DFT results

Calculations on Cs2SnBrI3 [Immm] with GW (G0W0 from HSE06) yield a calculated bandgap of 2.1 eV.
Calculations on rhombohedral Cd$_{2}$Be$_{4}$S$_{5}$Se [R3m] with r2SCAN+D3(BJ) yield a calculated bandgap of 2.3 eV.
Calculations on trigonal SrSnSO$_{6}$ [P312] with HSE06 yield a calculated bandgap of 4.7 eV.
With PBEsol, we obtain for tetragonal LaSc$_{2}$In$_{3}$ [P4/mmm] a calculated bandgap of 0.0 eV.
Calculations on hexagonal Os$_{2}$N [P6$_{3}$/mmc] with HSE06 yield a calculated bandgap of 0.0 eV.
With WC, we obtain for monoclinic Al$_{3}$PAsSb [Cm] (at 1.5 GPa) a calculated bandgap of 0.7 eV.
Calculations on orthorhombic GeAl$_{2}$O$_{4}$ [Ama2] with AM05 yield a calculated bandgap of 4.1 eV.
Calculations on monoclinic W$_{2}$TiMoSi$_{4}$ [Pm] with TPSS yield a calculated bandgap of 0.0 eV.
Calculations on orthorhombic Cu$_{2}$SiS$_{3}$ [Cmc2$_{1}$] with mTASK yield a calculated bandgap of 2.2 eV. Experimentally, Cu2SiS3 (Cc) has a band gap of 2.56 eV (powder).
With HSE12s, we obtain for orthorhombic VRuIr$_{2}$O$_{8}$ [Immm] (remark: doubtful) a calculated bandgap of 0.0 eV.
Calculations on tetragonal RbNaMg$_{2}$P$_{2}$ [P4mm] with HSE06 yield a calculated bandgap of 1.9 eV.
With AM05, we obtain for monoclinic BaPbSe$_{3}$ [C2/m] (remark: doubtful: the gap is so narrow that the bands may be crossed or inverted) a calculated bandgap of 0.0 eV.